DFT results

- K5Hf2F13 (C2/m), at 300 K: r²SCAN cubic forces at classical thermal displacements percent of harmonic 21, four phonon percent of heat carrying phonons scattering 16, tunnelling percent of conductivity 33
- Sr$_3$CrSn$_2$O$_9$ (C2/m): r²SCAN+U formation energy -2.5 eV per atom
- CuGaSeS (I2$_1$2$_1$2$_1$): r²SCAN (remark: signs depend on the cell's orientation) electrons' part of the Pockels coefficient (r41) -1.87 pm/V, electrons' part of the Pockels coefficient (r52) -1.86 pm/V, electrons' part of the Pockels coefficient (r63) -1.86 pm/V
- CaV$_2$O$_6$ (C2/m), conduction electrons: HSE06 + spin-orbit coupling (remark: The electrons are so heavy that they may hop rather than move in bands, which the calculation assumes) highest power factor over relaxation time (300 K) 20 ×10¹⁰ W/(m K² s), highest power factor over relaxation time (600 K) 28 ×10¹⁰ W/(m K² s), highest power factor over relaxation time (900 K) 28 ×10¹⁰ W/(m K² s)
- Sr3FeMoO7 (I4mm): r²SCAN+U and PBEsol+U largest longitudinal e 1.51 C/m², largest longitudinal d 15.3 pC/N, largest shear d 41.6 pC/N, size of hydrostatic d 4.7 pC/N, largest longitudinal g 55.4 mV m/N, largest thickness coupling k2 5.6 %
- ZrAl3-type Pd3Tl (I4/mmm), holes: r²SCAN + spin-orbit coupling (remark: The undoped crystal's own electrons and holes change the coefficient by 10 μV/K or more up to 10²¹ per cm³ at 300 K, up to 10²¹ at 600 K and up to 10²¹ at 900 K, and the second set's often at heavier doping and lower temperature too. Those values, of which some even have their sign reversed, hang on the overlap, and on giving electrons and holes the same relaxation time) Seebeck coefficient at 600 K (doping 1e+18 per cm³) 3 μV/K, Seebeck coefficient at 600 K (doping 1e+19 per cm³) 3 μV/K, Seebeck coefficient at 600 K (doping 1e+20 per cm³) 3 μV/K, Seebeck coefficient at 600 K (doping 1e+21 per cm³) 3 μV/K
- SrPtSb (P-6m2): r²SCAN resistivity at 300 K (a) 18 μΩ cm, resistivity at 300 K (c) 110 μΩ cm
- Ag$_3$SnP$_7$ (P2$_1$/m), p-type carriers: HSE06 + spin-orbit coupling Seebeck coefficient at 600 K (doping 1e+18 per cm³) 617 μV/K, Seebeck coefficient at 600 K (doping 1e+19 per cm³) 419 μV/K, Seebeck coefficient at 600 K (doping 1e+20 per cm³) 231 μV/K, Seebeck coefficient at 600 K (doping 1e+21 per cm³) 85 μV/K
- ScAgSn (P$\bar{6}$2m), p-type carriers: r²SCAN + spin-orbit coupling (remark: The undoped crystal's own electrons and holes change the coefficient by 10 μV/K or more up to 10²¹ per cm³ at 300 K, up to 10²¹ at 600 K and up to 10²¹ at 900 K, and the second set's often at heavier doping and lower temperature too. Those values, of which some even have their sign reversed, hang on the overlap, and on giving electrons and holes the same relaxation time. r2SCAN can close a real gap. HSE06 gives these bands no gap) Seebeck coefficient at 600 K (doping 1e+18 per cm³) -6 μV/K, Seebeck coefficient at 600 K (doping 1e+19 per cm³) -6 μV/K, Seebeck coefficient at 600 K (doping 1e+20 per cm³) -4 μV/K, Seebeck coefficient at 600 K (doping 1e+21 per cm³) 32 μV/K
- CaPd$_2$As$_2$ (I4/mmm): r²SCAN rms displacement at 298 K (Ca, c) 0.110 Å, rms displacement at 298 K (Ca, perpendicular to c) 0.110 Å, rms displacement at 298 K (Pd, c) 0.133 Å, rms displacement at 298 K (Pd, perpendicular to c) 0.125 Å, rms displacement at 298 K (As, c) 0.096 Å, rms displacement at 298 K (As, perpendicular to c) 0.108 Å
- AgTaO3 (R3c): r²SCAN (remark: signs depend on the cell's orientation) second-harmonic coefficient (d33) -4.38 pm/V, second-harmonic coefficient (d22) -1.29 pm/V, second-harmonic coefficient (d31) -1.08 pm/V
- LaMn2Ge2 (I4/mmm): r²SCAN mean linear thermal expansion at 300 K 12.9 ppm/K, fully quasi harmonic thermal expansion at 300 K 13.7 ppm/K, mean Gruneisen parameter at 300 K 1.48, thermal pressure at 300 K 3.0 MPa/K, zero point swelling 0.46 % of volume, volume at 300 K 19.99 Å³/atom
- CuAu-ordered InGaP2 (P-4m2): r²SCAN (remark: without LO-TO splitting) highest zone-center phonon 345 cm⁻¹; vs lab value: InGaP2 (alloy, F-43m): highest zone-centre phonon = 372 cm⁻¹ (infrared transmission)
- V$_5$S$_6$ (P$\bar{3}$1c), at 300 K: r²SCAN frequency below which heat is carried (50%) 75 cm-1, frequency below which heat is carried (90%) 152 cm-1
- CrON (C2/m): r²SCAN and PBEsol+U static dielectric constant 23
- AlAsS$_3$ (C2/m): r²SCAN+rVV10 isochoric specific heat at 298 K 0.549 J/(g K)
- Zr$_3$Cu$_2$Zn (Fd$\bar{3}$m): r²SCAN highest phonon energy 28 meV
- AlVMoO$_6$ (P4$_2$nm), at 300 K: r²SCAN+U frequency below which heat is carried in 100 nm grains (50%) 133 cm-1, frequency below which heat is carried in 100 nm grains (90%) 307 cm-1
- ordered Zr$_{0.5}$Ti$_{0.5}$O$_2$ (P1), p-type carriers: HSE06 + spin-orbit coupling Seebeck coefficient at 300 K (doping 1e+18 per cm³) 646 μV/K, Seebeck coefficient at 300 K (doping 1e+19 per cm³) 448 μV/K, Seebeck coefficient at 300 K (doping 1e+20 per cm³) 254 μV/K, Seebeck coefficient at 300 K (doping 1e+21 per cm³) 91 μV/K
- MnCr$_2$O$_8$ (P$\bar{3}$): r²SCAN+U+rVV10 highest mode slope 1.1 cm-1/GPa, highest mode Gruneisen parameter 0.03, least Gruneisen parameter of modes from 50 cm-1 -0.02, bulk modulus 30 GPa
- FeTa2F12 (P-1): r²SCAN+U+rVV10 highest mode slope 1.2 cm-1/GPa, highest mode Gruneisen parameter 0.04, least Gruneisen parameter of modes from 50 cm-1 -0.3, bulk modulus 23 GPa
- CrTa$_2$O$_5$N (Pmn2$_1$): HSE06 electronic permittivity 5.61, refractive index 2.37, birefringence 0.277, reflectance below the gap 0.165, electronic polarisability 14.6 Å³ per formula unit
- YIn(AsO$_4$)$_2$ (I$\bar{4}$m2), at 300 K: r²SCAN cubic forces at classical thermal displacements percent of harmonic 14, four phonon percent of heat carrying phonons scattering 8, tunnelling percent of conductivity 7
- Ag$_2$Ga$_2$SeS$_3$ (C2): r²SCAN elastic constant (C46) -5.9 GPa
- HfRuSb (F$\bar{4}$3m): PBEsol + spin-orbit coupling phonon energy below which half of the resistivity at 77 K lies 11 meV
- CrW$_3$O$_{12}$ (P1), p-type carriers: r²SCAN + spin-orbit coupling Seebeck coefficient at 600 K (doping 1e+18 per cm³) 822 μV/K, Seebeck coefficient at 600 K (doping 1e+19 per cm³) 624 μV/K, Seebeck coefficient at 600 K (doping 1e+20 per cm³) 426 μV/K, Seebeck coefficient at 600 K (doping 1e+21 per cm³) 236 μV/K
- ThPtGa (P$\bar{6}$2m): PBEsol + spin-orbit coupling resistivity at 300 K (a) 50 μΩ cm, resistivity at 300 K (c) 28 μΩ cm
- K$_2$GeSe$_3$ (P$\bar{1}$): r²SCAN and r²SCAN+rVV10 highest polar longitudinal frequency 334 cm-1
- Nb(S2)(P2S6) (Cmce), at 300 K: r²SCAN+rVV10 median speed (heat carriers along the best direction) 2.7 km/s, median lifetime (heat carriers along the best direction) 9.8 ps
- Ba$_5$Fe$_4$S$_{11}$ (Pmn2$_1$): r²SCAN+rVV10 and HSE06 strongest infrared line 354 cm-1, strongest infrared line's intensity 845 km/mol, total infrared intensity 6622 km/mol, highest polar longitudinal frequency 416 cm-1
- jarlite-type Na$_2$Sr$_7$Al$_6$F$_{34}$: r²SCAN (remark: without LO-TO splitting) highest zone-center phonon 674 cm⁻¹
- K2AgVS4 (Fddd), holes: HSE06 + spin-orbit coupling Seebeck coefficient at 300 K (doping 1e+18 per cm³) 586 μV/K, Seebeck coefficient at 300 K (doping 1e+19 per cm³) 389 μV/K, Seebeck coefficient at 300 K (doping 1e+20 per cm³) 200 μV/K, Seebeck coefficient at 300 K (doping 1e+21 per cm³) 62 μV/K